Mo4Ag (space group I4/m) was studied in PBEsol, where its volume per atom equals 15.6 Å³/atom.
orthorhombic Ta2WVS8 (space group Pmm2, orthorhombic) was studied in rVV10, where its density of states within about 0.4 eV of the Fermi energy equals 0.432 states/eV per atom, its spin polarization around the Fermi energy equals -12.36 %, its G_Hill equals 28.86 GPa, its Hill Young's modulus EH equals 73.42 GPa, its largest atomic spin magnetic moment equals 1.087 μ_B and its ν_VRH equals 0.272.
Within SevenNet-l3i5 (machine-learned potential), trigonal Ba3HfTiSnO9 (space group P3m1, trigonal) is found to have a volume per atom of 14.2 Å³/atom.
Within PBEsol, tetragonal ZrPd6In (space group P4/mmm, tetragonal) is found to have a B0 of 182 GPa.
L12 CrPd3 was studied in SCAN+rVV10 (remark: not the ground state), where its density of states within about 0.2 eV of the Fermi energy equals 1.327 states/eV per atom, its Fermi-surface average of vF equals 2.808 10⁵ m/s, its spin polarization around the Fermi energy equals 44.71 % and its largest atomic spin magnetic moment equals 3.345 μ_B.
tetragonal GeSi4C5 (space group I-4, tetragonal) was studied in PET-OMAD-S+D3(BJ) (machine-learned potential), where its B0 equals 213 GPa.
tetragonal MgZrCd (space group P4/nmm, tetragonal) was studied in PBEsol (remark: without LO-TO splitting), where its maximum zone-center phonon frequency (no LO-TO splitting) equals 229 cm^-1.
orthorhombic Ti2NiB2 (space group Cmmm, orthorhombic) was studied in r2SCAN, where its calculated band gap Eg equals 0.00 eV.
Within PBEsol, tetragonal CaLaRu2Sn2 (space group P4mm, tetragonal) is found to have a volume per atom of 23.8 Å³/atom.
cubic ZrRuNiMg (space group F-43m, cubic) was studied in BEEF-vdW, where its calculated band gap Eg equals 0.00 eV.
orthorhombic distrontium stannate (space group Pbam, orthorhombic) (using the Ca2SnO4 cell parameters) was studied in DD-RSH-CAM, where its calculated band gap Eg equals 6.24 eV. In experiments on unstrained Sr2SnO4 (Cmce), the optical gap is 4.6 eV (roughly, at an unstated temperature, by optical absorption).
Within r2SCAN+rVV10+SOC, rhombohedral PdPtH6 (space group R-3, rhombohedral) is found to have a density of states within about 0.2 eV of the Fermi energy of 0.130 states/eV per atom.
tetragonal ZrPdAg (space group I4mm, tetragonal) was studied in PBEsol, where its density of states within about 0.2 eV of the Fermi energy equals 0.475 states/eV per atom, its Fermi-surface average of vF equals 4.466 10⁵ m/s, its G_Hill equals 50.27 GPa, its Hill Young's modulus EH equals 135.7 GPa, its elastic constant C11 equals 182.0 GPa and its elastic constant C12 equals 155.3 GPa.
Within PBEsol, NiSi (space group Immm) is found to have a crystal density of 5.907 g/cm3, a mean NN distance of 2.330 Å, an a-axis length of 3.027 Å, a lattice constant b of 4.956 Å, a c-axis length of 6.505 Å and an average nearest-neighbor distance at the 6-coordinate Ni site of 2.340 Å. As measured, NiSi (Pnma) has a density of 5.927 g/cm³ (X-ray).
Within PBEsol, cubic Ti2MoIr (space group Fm-3m, cubic) is found to have a density of states within about 0.2 eV of the Fermi energy of 0.803 states/eV per atom, a Fermi-surface average of vF of 4.032 10⁵ m/s, a G_Hill of 97.96 GPa, a Hill Young's modulus EH of 256.9 GPa, an elastic constant C11 of 385.8 GPa and an elastic constant C12 of 147.8 GPa.
Within HSE06, trigonal RbZnSbCl6 (space group P312, trigonal) is found to have an enthalpy of formation of -1.29 eV per atom.